Calculated properties

LiSi<sub>2</sub>N<sub>3</sub> (Cmc2<sub>1</sub>); DFT (r2SCAN); G 131.9 GPa; elastic modulus 314 GPa
layered antiperovskite Li<sub>7</sub>O<sub>2</sub>Br<sub>3</sub> (I4/mmm); DFT (r2SCAN); mass density 3.18 g cm⁻³; E<sub>compound</sub> − E<sub>competing</sub> phases 23 meV atom⁻¹; cohesive energy per atom 3.56 eV atom⁻¹
CsInI4 (F222, #22); DFT (PBE); cell volume per atom 145.2 Å^3/atom; vs experiment: CsInI4 (P21/c): volume = 47.41 Å³/atom (diffraction)
CaMg<sub>2</sub>TeO<sub>6</sub> (R3); DFT (r2SCAN); cell volume per atom 11.3 Å^3/atom
LiAlSi<sub>2</sub>O<sub>6</sub> (C2/c), non-spin-polarized; DFT (r2SCAN); mass density 3.17 g cm⁻³; cohesive energy per atom 6.18 eV atom⁻¹; vs experiment: LiAlSi2O6 (spodumene, C2/c): density = 3.18 g/cm³ (single crystal)
Bi<sub>2</sub>ZnTiO<sub>6</sub> (Pm); HSE06+D3; net magnetic moment μ 0.00 Bohr magnetons per atom
Mg4O(SO4)3 (I-43m); DFT (PBE); calculated E<sub>g</sub> 4.44 eV
Si<sub>9</sub>H (R-3m); DFT (PBE); net magnetic moment μ 0.00 Bohr magnetons per atom
LuNi<sub>4</sub>Sn (F-43m); DFT (PBE); net magnetic moment μ 0.00 Bohr magnetons per atom
BaLa2Se4 (C2/m); HSEsol; cell volume per atom 36.0 Å^3/atom
Ba<sub>2</sub>FeOsO<sub>6</sub> (P6<sub>3</sub>mc); DFT (r2SCAN); formation enthalpy -2.21 eV atom⁻¹
CaGa2P2 (R-3m); hybrid DFT (HSE06); formation enthalpy -0.77 eV atom⁻¹
ErPt<sub>2</sub>In (P6<sub>3</sub>/mmc); DFT (r2SCAN) (remark: 4f moments left out); net magnetic moment μ 0.00 Bohr magnetons per atom
VF<sub>3</sub> (P4<sub>2</sub>/mnm); DFT (r2SCAN); net magnetic moment μ 0.00 Bohr magnetons per atom
Cr2UO6 (P-31m); r²SCAN+rVV10; mass density 7.34 g cm⁻³; E<sub>compound</sub> − E<sub>competing</sub> phases -35 meV atom⁻¹; cohesive energy per atom 6.26 eV atom⁻¹; vs experiment: Cr2UO6 (phase not stated): density = 7.31 g/cm³ (calculated from X-ray cell, powder X-ray diffraction)
InGeTe<sub>3</sub> (R-3); hybrid DFT (HSE06); calculated minimum direct band gap 1.28 eV
PtAsP (P213); DFT (r2SCAN); net magnetic moment μ 0.00 Bohr magnetons per atom
RbTe<sub>6</sub> (C2/c); r²SCAN+rVV10; formation enthalpy -0.31 eV atom⁻¹
ordered Cs<sub>0.5</sub>K<sub>0.5</sub>CrTe<sub>2</sub> (R-3m); DFT (r2SCAN); maximum atomic magnetic moment μ<sub>max</sub> 3.28 Bohr magnetons; magnetization 0.00 T; ferromagnetic stabilization energy relative to the lowest competing magnetic order 0.0 meV per magnetic atom
YOI (P4/nmm); DFT (PBE); mass density 4.77 g cm⁻³; E<sub>compound</sub> − E<sub>competing</sub> phases -89 meV atom⁻¹; cohesive energy per atom 5.61 eV atom⁻¹
CsCu<sub>3</sub>O<sub>2</sub> (C2/c); DFT (r2SCAN); net magnetic moment μ 0.00 Bohr magnetons per atom
LiMgMn<sub>2</sub>Te<sub>4</sub> (I-4); DFT (r2SCAN); calculated E<sub>g</sub> 0.00 eV
KMgP (P2<sub>1</sub>3); HSEsol; calculated minimum direct band gap 2.06 eV; mass density 1.93 g cm⁻³; E<sub>compound</sub> − E<sub>competing</sub> phases 177 meV atom⁻¹
Cs<sub>5</sub>Fe<sub>2</sub>(N<sub>3</sub>)F<sub>10</sub> (C2/m); r²SCAN+U; net magnetic moment μ 0.00 Bohr magnetons per atom
Rb<sub>2</sub>LiCuS<sub>2</sub> (P-4m2); DFT (r2SCAN); net magnetic moment μ 0.00 Bohr magnetons per atom
LiMn<sub>3</sub>O<sub>3</sub>F (Amm2); r²SCAN+U; calculated E<sub>g</sub> 1.32 eV
SCl<sub>8</sub> (P1); rev-vdW-DF2; mass density 2.08 g cm⁻³
BiCoO<sub>3</sub> (Pbcm); hybrid DFT (HSE06); HSE06 band gap 2.69 eV; vs experiment: BiCoO3 (tetragonal perovskite, P4mm): band gap = 1.7 eV (powder, soft X-ray emission and absorption)
Rb<sub>5</sub>TlO<sub>4</sub> (P2<sub>1</sub>/m); DFT (r2SCAN); cell volume per atom 22.3 Å^3/atom
RbSrAs (P4/nmm); hybrid DFT (HSE06); calculated minimum direct band gap 1.69 eV
TlBaBiSnTe<sub>5</sub> (Cmc2<sub>1</sub>); r²SCAN+rVV10; net magnetic moment μ 0.00 Bohr magnetons per atom
MnNiPt (Pnma); DFT (PBE); net magnetic moment μ 0.00 Bohr magnetons per atom